DFT results

With PW91, we obtain for ordered Sn0.5Si0.5O2 in Cmmm, No. 65 (-1.5% biaxial strain in (001), no Poisson relaxation) a calculated lowest direct band-gap energy E_dir of 2.178 eV.

When CsGdMnSe3 (Cmcm) is measured, the volume is 30.98 Å³/atom (153 K, diffraction). Calculations on CsGdMnSe3 in Cmcm with PBE+U yield an atomic volume of 32.2 Å³/atom.